When BaZn2GeGa [I4mm] is calculated with HSE, the electronic density of states near the Fermi level (within about 0.2 eV) is 0.258 states/eV per atom, the shear modulus (VRH average) is 42.46 GPa, the aggregate Young's modulus Y (VRH) is 100.8 GPa, the c11 is 103.5 GPa, the c12 is 23.72 GPa and the c13 is 33.69 GPa. When C2 V2 W1 [R-3m] is calculated with SevenNet-l3i5 (machine-learned potential), the K_0 is 200 GPa. We ran GGA-PBEsol on AuAs [Imma] and found that its enthalpy of formation is 0.07 eV per atom. We ran HSE on Mo1 O6 Zn3 [R3] (+2% (0001) biaxial strain, out-of-plane dimension fixed) and found that its computed smallest valence-to-conduction band gap at the same k-point is 3.351 eV. When Au1 Cl1 O2 Sr2 [R-3m] is calculated with r2SCAN+D3(BJ), the volume is 21.8 Å³ per atom. When Co1 Pt8 [I4/mmm] (at 10 GPa) is calculated with r²SCAN (remark: doubtful: two programs disagree under PBEsol), the electronic density of states near the Fermi level (within about 0.2 eV) is 1.002 states/eV per atom. We ran AK13 on In4GaP4As [Imm2] and found that its m_e* is 0.13 m_0. We ran r²SCAN on beta-Sn [I41/amd] (+2.4% biaxial strain in the (100) plane, other dimensions held) and found that its room-temperature resistivity is 15.9 μΩ-cm. In the lab, unstrained Sn (I41/amd) shows a resistivity of 11.5 μΩ cm (polycrystal, 273 K, handbook value).